DFT results

Within r2SCAN, Sr$_{2}$GaAl$_{7}$ (space group P$\bar{4}$m2) is found to have a volume of 22.1 Å³ per atom. Within EAM (force field), Ti$_{4}$MoWAl$_{6}$ (space group C2/m) is found to have a volume of 17.4 Å³ per atom. Within r2SCAN, Ga$_{6}$P$_{3}$As$_{2}$Sb (space group P$\bar{4}$m2) is found to have an electron effective mass of 0.10 electron masses. Within HSE06, wolframite NiWO$_{4}$ (under biaxial strain of -1% in the (001) plane) (remark: not the ground state) is found to have a lowest optical phonon at the zone centre (negative if imaginary) of 96.92 cm⁻¹. Within r²SCAN+rVV10, HfS$_{2}$ (space group C2/m) is found to have a volume of 22.6 Å³ per atom. NaLa$_{2}$TaS$_{6}$ (space group R3) was studied in r2SCAN, where its hole mass (harmonic mean over directions) equals 0.766 m_e and its highest zone-centre vibration of the computed cell equals 378.3 cm⁻¹. Within PET-OMAD-S (machine-learned potential), Sc$_{6}$Cu$_{4}$AlIn (space group I4/mmm) is found to have a formation energy of -0.34 eV per atom. Within PBEsol, Ga$_{3}$Al$_{2}$N$_{5}$ (space group I$\bar{4}$m2) (remark: without LO-TO splitting) is found to have a highest zone-center phonon of 777 cm⁻¹. AuInTe$_{2}$ (space group P1) (under biaxial strain of -1.6% in the (001) plane) was studied in r2SCAN, where its lattice constant a equals 4.623 Å, its lattice constant b equals 7.314 Å, its lattice constant c equals 7.678 Å, its density equals 7.364 g/cm³, its mean distance to the nearest neighbour equals 2.683 Å and its shortest distance from In to its first shell of neighbours equals 2.802 Å. Within r2SCAN, Ni$_{4}$GaAl$_{3}$ (space group P4/mmm) is found to have a theoretical band gap of 0.00 eV. Within r2SCAN, Ti$_{2}$RuSi$_{2}$ (space group Immm) is found to have a lattice constant a of 3.774 Å, a lattice constant b of 5.090 Å, a lattice constant c of 7.633 Å, a density of 5.730 g/cm³, a mean distance to the nearest neighbour of 2.454 Å and a shortest distance from Ru to its first shell of neighbours of 2.343 Å. Within HSE06, Sn$_{2}$Pb$_{3}$Se$_{6}$ (space group C2) is found to have a theoretical smallest direct gap of 0.869 eV. YNb3Al8 (space group R3m) was studied in MACE-MPA-0 (machine-learned potential), where its shear modulus (Hill average) equals 83.46 GPa, its Young's modulus (Hill average) equals 210.7 GPa, its elastic constant C11 equals 261.9 GPa, its elastic constant C12 equals 96.61 GPa, its elastic constant C13 equals 88.73 GPa and its elastic constant C33 equals 257.3 GPa. Within PBEsol, LaTaSi (space group P4/nmm) is found to have a bulk modulus of 79 GPa. PdCu4Sb (space group F-43m) was studied in LDA, where its theoretical band gap equals 0.00 eV. Li$_{3}$N (space group Pm$\bar{3}$m) (under uniaxial strain of -1% in the [001] direction) was studied in r2SCAN, where its energy relative to the unstrained cell equals 0.848 meV/atom and its uniaxial stress, positive in tension equals -1.483 GPa. Within HSE06, BaSrTiS4 (space group P21/m) is found to have a theoretical smallest direct gap of 3.219 eV. γ′-Ni3Al (space group Pm-3m) (-1% uniaxial strain along [001]) was studied in PBEsol, where its density of states within about 0.2 eV of the Fermi level equals 0.896 states/eV per atom, its mean Fermi velocity equals 2.384 10⁵ m/s, its spin polarisation near the Fermi level equals -38.02 %, its largest spin moment on one atom equals 0.258 μB, its energy relative to the unstrained cell equals 0.471 meV/atom and its uniaxial stress, positive in tension equals -1.321 GPa. As measured, unstrained Ni3Al (cubic Cu3Au type (L1_2), Pm-3m) has an ordered moment of 0.075 μB (for Ni, magnetisation). Within r2SCAN, Y$_{2}$RuSi (space group Amm2) is found to have an electron-phonon coupling constant λ of 0.389 and an electrons' mean free path at 300 K of 4.477 nm. HSbS$_{2}$ (space group C2/m) (under biaxial strain of +2.4% in the (010) plane) was studied in MACE-MPA-0+D3(BJ) (machine-learned potential), where its volume equals 22.4 Å³ per atom. Within PET-OMat-S (machine-learned potential), B$_{2}$NP (space group P$\bar{4}$m2) is found to have a bulk modulus of 220 GPa. Within PBEsol, GaAlInBP$_{4}$ (space group Pm) is found to have a volume of 19.0 Å³ per atom. Within rev-vdW-DF2, MgCd4SeTe4 (space group R3m) is found to have a hole mass (harmonic mean over directions) of 0.146 m_e. Within r2SCAN, Ni$_{2}$CuIn (space group P4/mmm) is found to have a resistivity from phonons at 300 K (in the basal plane) of 10.37 μΩ cm, a resistivity from phonons at 300 K (along c) of 5.029 μΩ cm, an electron-phonon coupling constant λ of 0.124 and an electrons' mean free path at 300 K of 21.24 nm. ZnCd$_{4}$S$_{2}$Se$_{3}$ (space group R3m) was studied in DSH+SOC, where its theoretical band gap equals 1.83 eV. Within HSE06, Zr$_{2}$TiSiO$_{8}$ (space group Imm2) is found to have a theoretical smallest direct gap of 4.004 eV. RbTaF$_{6}$ (space group Fm$\bar{3}$m) was studied in r2SCAN (remark: doubtful), where its electron effective mass equals 8.49 electron masses. MoPt$_{2}$ (space group Immm) (+1.6% biaxial strain parallel to (100), zero out-of-plane strain) was studied in r2SCAN, where its density of states within about 0.2 eV of the Fermi level equals 0.626 states/eV per atom, its mean Fermi velocity equals 5.190 10⁵ m/s, its energy relative to the unstrained cell equals 16.13 meV/atom and its mean in-plane stress, positive in tension equals 10.20 GPa. RbLi2Bi (space group Pmmn) (on the lattice of CsLi2Bi) was studied in SevenNet-0 (machine-learned potential), where its highest zone-centre vibration of the computed cell equals 351.2 cm⁻¹. Within PET-OMat-S (machine-learned potential), Sr2Zn3 (space group P-3m1) is found to have a lowest optical phonon at the zone centre (negative if imaginary) of 47.97 cm⁻¹. Within r2SCAN, Ga2SSe2 (space group Cc) is found to have a formation energy of -0.75 eV per atom. wurtzite ZnO was studied in DD-r²SCANH, where its theoretical band gap equals 2.77 eV. Experiment gives it a band gap of 3.35 eV (300 K).